First-principles data

crystal & space group & system & experiment & theory & remark & calculated band gap [eV] \\
\hline
Sr$_2$Ag$_2$AsBi & P3m1 & - & - & WC & - & 0.00 \\
Zr2Ta2SeSTe6 & P3m1 & 1 + 1 superlattice & - & r2SCAN+D3(BJ) & - & 0.00 \\
BaCaMg4Sb4 & Cmme & 2 + 2 superlattice & - & PBE0 & - & 1.30 \\
Lu$_2$SbBi & R$\bar{3}$m & - & - & hybrid DFT (HSE06) & - & 0.00 \\
CuInSeS & P$\bar{4}$ & SL with (m, n) = (2, 2) & CuInSeS (alloy, I-42d): band gap = 1.2 eV & hybrid DFT (HSE06) & - & 0.99 \\
TiNi$_4$ & R$\bar{3}$m & - & - & hybrid DFT (HSE06) & doubtful: the cell isn't fully relaxed & 0.00 \\
CdZn2Bi2 & P-3m1 & - & - & DFT (r2SCAN) & - & 0.00 \\
LaYZn₂As₂O₂ & P4mm, no. 99 & 1/1 superlattice & - & r2SCAN+rVV10 & - & 1.13 \\
La$_2$Cu$_2$Zn$_4$SiGe & Pmm2 & SL with (m, n) = (1, 1) & - & rev-vdW-DF2 & - & 0.00 \\
CsSbTe2 & R3m & - & - & DD-RSH-CAM & - & 1.08 \\
VMn$_2$ & I4/mmm & - & - & DFT (PBEsol) & - & 0.00 \\
ZrNb$_2$Mn & P4/mmm & - & - & DFT (r2SCAN) & - & 0.00 \\
Sn6TeSe & Pmmm & 1 + 1 superlattice & - & DFT (LDA) & - & 0.00 \\
Rb$_2$Zn$_2$AsP & P$\bar{3}$m1 & SL with (m, n) = (2, 2) & - & HSEsol & - & 1.09 \\
Ta3Nb3Te2 & R32 & 1 + 1 superlattice & - & WC & - & 0.00 \\
TaZrInAl & P4mm & - & - & DFT (LDA) & - & 0.00 \\
Cu$_2$SnSTe$_2$ & Imm2 & - & - & hybrid DFT (HSE06) & - & 0.00 \\
Zn2STe & I-42d & - & ZnS0.5Te0.5 (alloy): band gap = 2.36 eV & hybrid DFT (HSE06) & - & 2.42 \\
Li$_2$TaNbO$_4$ & P$\bar{6}$m2 & SL with (m, n) = (1, 1) & - & DFT (r2SCAN) & - & 1.71 \\
Zr$_2$Fe$_3$W & R$\bar{3}$m & - & - & DFT (PBEsol) & - & 0.00 \\
ZnCdC2N4 & P-3m1 & 3 + 3 superlattice & - & hybrid DFT (HSE06) & - & 3.51 \\
VCoGe$_2$ & P4/nmm & - & - & PBEsol+DMFT & - & 0.00 \\
Hf$_2$Zr$_2$FeCoNi$_2$ & Amm2 & SL with (m, n) = (2, 2) & - & HISS & - & 0.00 \\
Co$_8$N & Fm$\bar{3}$m & - & - & hybrid DFT (HSE06) & - & 0.00 \\